Simulation summary

Q: What does r²SCAN give for FeCo8 (I4/mmm)?
A: The total magnetic moment per atom is 1.89 Bohr magnetons per atom.

Task: estimate the GGA-PBEsol result for SrV<sub>10</sub>O<sub>15</sub> (Cmce).
Answer: total magnetic moment per atom 0.23 Bohr magnetons per atom

Task: estimate the rev-vdW-DF2 result for NbMo<sub>2</sub>Se<sub>4</sub>Te<sub>2</sub> (P-6m2) (uniaxial [11-20] strain of +0.8%).
Answer: total magnetic moment per atom 0.06 Bohr magnetons per atom

Q: What does GGA-PBEsol give for NpOSe (P4/nmm)?
A: The total magnetic moment per atom is 1.00 Bohr magnetons per atom.

Task: estimate the AM05 result for NiAsO<sub>2</sub> (P1) (FM).
Answer: total magnetic moment per atom 0.20 Bohr magnetons per atom

Q: What does HSE give for UCo2Ge2 (I4/mmm) (+2.4% biaxial strain in the (001) plane, other dimensions held)?
A: The total magnetic moment per atom is 1.24 Bohr magnetons per atom.

Q: What does MS1 give for CmS2 (P21/m) (+0.8% uniaxial strain along [001])?
A: The total magnetic moment per atom is 0.00 Bohr magnetons per atom.

Task: estimate the r²SCAN result for Mn2InGa (P4/mmm).
Answer: total magnetic moment per atom 1.78 Bohr magnetons per atom

Q: What does rVV10 give for Fe<sub>4</sub>IrCoGe<sub>2</sub> (P-4m2)?
A: The total magnetic moment per atom is 1.23 Bohr magnetons per atom.

Q: What does PBEsol+SOC give for NbCu3 (Pm-3m) (remark: doubtful)?
A: The total magnetic moment per atom is 0.24 Bohr magnetons per atom.

Task: estimate the GGA-PBEsol result for Ti<sub>2</sub>Nb<sub>2</sub>CoAl<sub>7</sub> (Imm2).
Answer: total magnetic moment per atom 0.05 Bohr magnetons per atom

Q: What does GGA-PBEsol give for PuGa<sub>2</sub> (P6/mmm)?
A: The total magnetic moment per atom is 1.87 Bohr magnetons per atom.

Q: What does r²SCAN give for Fe<sub>3</sub>CuPtNi<sub>7</sub> (Pmmm)?
A: The total magnetic moment per atom is 1.25 Bohr magnetons per atom.

Q: What does HSE give for BiTl<sub>2</sub>FeO<sub>6</sub> (P1) (↑↑ spin arrangement)?
A: The total magnetic moment per atom is 0.50 Bohr magnetons per atom.

As measured, FePt6Cu (alloy, Pm-3m) has a saturation moment per atom of 0.5125 μB (5 K, SQUID magnetization at 5 T).
Task: estimate the r²SCAN result for FePt6Cu (P4/mmm).
Answer: total magnetic moment per atom 0.57 Bohr magnetons per atom

Q: What does r²SCAN give for LiFe2B2 (I4/mmm)?
A: The total magnetic moment per atom is 0.00 Bohr magnetons per atom.